Simulation summary

DFT (PBEsol) run on CuWSe4 (P2/c) finished: cell volume per atom = 19 A^3/atom
HSE06+D3(BJ) run on NbMoVS₆ (Cm), biaxially strained by +1% in the (001) plane finished: cell volume per atom = 17 A^3/atom
r2SCAN+rVV10 run on Pd₃LiNaO₄ (Imm2) finished: cell volume per atom = 12 A^3/atom
HSE06+D3(BJ) run on Bi₃AsO₄F₄ (P1) finished: cell volume per atom = 17 A^3/atom
SevenNet-l3i5 (machine-learned potential) run on ZrLa₂SrO₆ (R3) finished: cell volume per atom = 16 A^3/atom
r2SCAN+SOC run on CsPSSe₂ (Immm), [100] axis strained uniaxially by -1.6% finished: cell volume per atom = 34 A^3/atom
DFT (PBEsol) run on Sn₂Ru (I4/mcm), biaxially strained by -0.8% in the (100) plane finished: cell volume per atom = 19 A^3/atom [experimental value: unstrained Sn2Ru (I4/mcm): volume = 19.37 Å³/atom (diffraction)]
PET-OMat-S (machine-learned potential) run on Sn₅CaTe₆ (C2/m) finished: cell volume per atom = 33 A^3/atom
MS-B86bl run on HfFeNiSi2 (I-4m2), -2.4% uniaxial strain along [001] finished: cell volume per atom = 13 A^3/atom
r2SCAN+rVV10 run on hexagonal BN, [1-100] axis strained uniaxially by +1.2% finished: cell volume per atom = 9 A^3/atom [experimental value: unstrained BN (P63/mmc): volume = 9.04 Å³/atom (diffraction)]
DFT (PBEsol) run on ordered Ge₀.₂₅Si₀.₇₅ (P-3m1) finished: cell volume per atom = 21 A^3/atom
rev-vdW-DF2 run on SnTi₂ (I4/mmm) finished: cell volume per atom = 19 A^3/atom [experimental value: SnTi2 (P63/mmc): volume = 17.81 Å³/atom (diffraction)]